With r²SCAN+rVV10, we obtain for In3AsSe3 in P3m1, No. 156 a theoretical minimum direct band gap of 0.52 eV. Calculations on PbHgF6 in R-3 with HSE06 yield a theoretical minimum direct band gap of 3.11 eV. With HSE06, we obtain for FePS in P21/c, No. 14 a theoretical minimum direct band gap of 1.59 eV. Measurements on GeSe (Pnma) find a smallest direct gap of 1.15 eV (single crystal, room-temperature absorption). With HSE06, we obtain for γ-GeSe in P63mc a theoretical minimum direct band gap of 0.46 eV. Calculations on BiSb3O6 in P1 with HSE06 yield a theoretical minimum direct band gap of 3.47 eV. With HSE06, we obtain for RbSn2IBr4 in I4/mcm, No. 140 a theoretical minimum direct band gap of 2.66 eV. Calculations on CaNbOF5 in I4mm, No. 107 with HSE06 yield a theoretical minimum direct band gap of 6.28 eV. Calculations on calcium beryllium chloride (CaBe2Cl6) in C2/c, No. 15 with HSE06 yield a theoretical minimum direct band gap of 7.10 eV. With HSE06, we obtain for CsMgF3 in Pm-3m a theoretical minimum direct band gap of 9.01 eV, a density ρ of 4.77 g/cc and an energy relative to the most stable decomposition products of 65 meV per atom. With r2SCAN, we obtain for sodium zinc indium telluride (NaZnInTe3) in P21, No. 4 a theoretical minimum direct band gap of 1.65 eV. With HSE06+D3, we obtain for Cd(NH3)2Br2 in Cmm2, No. 35 a theoretical minimum direct band gap of 4.63 eV, a density ρ of 3.51 g/cc and an energy relative to the most stable decomposition products of -44 meV per atom. With HSE06, we obtain for ordered GeTe0.5S0.5 in Cm, No. 8 a theoretical minimum direct band gap of 1.01 eV.